## TaNbS4 (space group P-3m1), 4 + 4 superlattice
HSE06+D3(BJ) results
calculated electronic band gap: 0.00 eV

## AuCuAgS2 (space group #123), 1:1 superlattice
WC results
D(E) averaged from about 0.4 eV below to about 0.4 eV above EF: 0.214 states/eV per atom

## TaPt3 (space group #187)
r2SCAN+SOC results
average volume per atom: 15.9 Å^3/atom
observed: TaPt3 (Pmmn): volume = 15.39 Å³/atom (diffraction)

## Ni3Sn (space group #194)
DFT-r2SCAN results
E_form: -0.14 eV per atom
observed: formation enthalpy = -24.6 kcal/mol, or -0.267 eV/atom (MgCd3 type, 298 K)

## Mn2VSi (space group #216)
SevenNet-0 (machine-learned potential) results
E_form: -0.38 eV per atom

## GdAl2 (space group Fd-3m)
PBEsol+SOC results
D(E) averaged from about 0.4 eV below to about 0.4 eV above EF: 0.690 states/eV per atom
largest on-site spin moment: 6.879 μ_B
largest orbital moment magnitude on any atom: 0.034 μ_B

## RbZnP (space group #194)
PET-MAD-S 1.6+D3(BJ) (machine-learned potential) results
Voigt–Reuss–Hill shear modulus: 31.78 GPa
isotropic Young's modulus in the Voigt–Reuss–Hill (VRH) scheme: 76.63 GPa
single-crystal elastic constant C11: 119.2 GPa
single-crystal elastic constant C12: 28.03 GPa
single-crystal elastic constant C13: 12.92 GPa
single-crystal elastic constant C33: 65.21 GPa

## BaSrSe4Te2 (space group P21), 2 + 2 superlattice
DFT-r2SCAN results
E_form: -1.19 eV per atom

## YSe2 (space group #71)
DFT-PBEsol results
real part of the complex refractive index at 193 nm: 1.832
optical constant k at λ = 193 nm: 2.291

## MgMoN2 (space group P63/mmc)
DFT-PBEsol results
average volume per atom: 9.6 Å^3/atom
observed: volume = 9.68 Å³/atom (298 K, diffraction)

## ZrNbAl (space group #129)
SG4 results
reflectance at 589 nm: 49.59 %
real part of the complex refractive index at 589 nm: 3.230
optical constant k at λ = 589 nm: 2.782
real part of the complex refractive index at 193 nm: 1.511
optical constant k at λ = 193 nm: 1.881

## Ta4V2FeRu (space group #123), 1:1 superlattice
DFT-PBEsol results
D(E) averaged from about 0.4 eV below to about 0.4 eV above EF: 0.704 states/eV per atom
spin polarization ratio near the Fermi energy: 4.53 %
largest on-site spin moment: 0.561 μ_B
E_MCA/V (easy axis positive): -0.574 MJ/m³
atomic orbital magnetic moment (most magnetic element): 0.023 μ_B

## VMoMnGe (space group #216)
TM results
remark: not the ground state; doubtful
net magnetic moment μ: 0.48 Bohr magnetons per atom

## delta-WN (space group #187)
MGGAC results
D(E) averaged from about 0.4 eV below to about 0.4 eV above EF: 0.519 states/eV per atom

## SnHgSe2, sheet, two layers, turned 180°, Se over Sn
r2SCAN+D3(BJ) results
remark: doubtful
VBM depth below vacuum: 4.23 eV

## SiGe3C (space group #44)
GFN1-xTB (tight binding) results
D(E) averaged from about 0.4 eV below to about 0.4 eV above EF: 0.051 states/eV per atom

## SrCaGe2N2 (space group #11), 2:2 superlattice
DFT-r2SCAN results
average distance d_avg from Ca to the 5 nearest atoms: 2.560 angstrom
average distance d_avg from Sr to the 5 nearest atoms: 2.687 angstrom

## Zn2SnPbPBi2Sb (space group P1), 1 + 1 superlattice
DFT-r2SCAN results
remark: doubtful: it includes the strain energy of another functional's geometry
E_form: -0.01 eV per atom

## Ti3Te2Se (space group #155)
PBEsol+DMFT results
largest persistent d-electron local moment in the paramagnet: 0.127 μ_B
largest instantaneous d-electron local moment: 1.676 μ_B
quasiparticle mass enhancement factor m*/mb: 1.262

## Rb2SrCaAsP (space group #25), 1:1 superlattice
BEEF-vdW results
CBM effective mass: 0.24 mₑ

## LaPtGaN (space group #129)
WC results
D(E) averaged from about 0.4 eV below to about 0.4 eV above EF: 0.332 states/eV per atom

## Rb2CaMgSb2 (space group #115)
DFT-HSE06 results
E_form: -0.78 eV per atom

## WIr4 (space group #87)
DFT-PBEsol results
average volume per atom: 14.4 Å^3/atom

## Bi2TaVO8 (space group #119), 1:1 superlattice
r2SCAN+rVV10 results
calculated electronic band gap: 3.14 eV